DFT results

Bi₂Sb₄Te₉ (C2/m), atomically thin sheet, 2 layers thick | PBEsol+D3 | CBM depth below vacuum 4.19 eV
orthorhombic calcium dichloride (001) (Pnnm), t_film = 10.3 Å | HSE06 | CBM depth below vacuum 1.47 eV
ordered BiSbSe₀.₅Te₂.₅ (010) (Cm), t_film = 4.3 Å | PBEsol | CBM depth below vacuum 3.61 eV
GeSi4C (Cm), (010) surface, 5.4 Å film | PBE | CBM depth below vacuum 4.94 eV
ZrSi3O8 (Cmmm), (100) surface, 9.1 Å film | HSE06@PBE | CBM depth below vacuum 4.19 eV
zinc-blende ZnSe (F-43m), (110) surface, 8.0 Å film | r2SCAN | CBM depth below vacuum 3.56 eV; vs measured: electron affinity = 4.12 eV ((110) face, photoemission ionisation energy minus band gap)
HfSSe (P3m1), atomically thin sheet, 1-layer slab | vdW-DF-cx (remark: doubtful) | CBM depth below vacuum 4.94 eV
YSbI6 (R3), sheet, 1 layer | r2SCAN+D3(BJ) | CBM depth below vacuum 3.49 eV
delafossite copper indium oxide (112̄0), t_film = 6.7 Å | LDA+U | CBM depth below vacuum 4.90 eV
ordered Ba₀.₅Sr₀.₅ZnOS (010) (Amm2), t_film = 9.6 Å | r2SCAN | CBM depth below vacuum 2.38 eV
BaGa2As2 (P21/c), (010) surface, 5.1 Å film | PBE | CBM depth below vacuum 2.68 eV
Mo2S3Se (Pm), sheet, 2 layers | r2SCAN (remark: doubtful) | CBM depth below vacuum 4.08 eV
rock-salt RbH (Fm-3m), (110) surface, 12.6 Å film | optB86b-vdW | CBM depth below vacuum 1.39 eV
HfOTe (112̄0) (P3m1), t_film = 5.3 Å | r2SCAN | CBM depth below vacuum 4.16 eV
stannous sulfide (010) (Pnma), t_film = 8.1 Å | HSE06@PBE | CBM depth below vacuum 3.82 eV; vs measured: SnS (Pnma): electron affinity = 3.65 eV (single crystal, 300 K, XPS and IPES)
molybdomenite (lead(II) selenite), atomically thin sheet, 1-layer slab | r2SCAN | CBM depth below vacuum 2.03 eV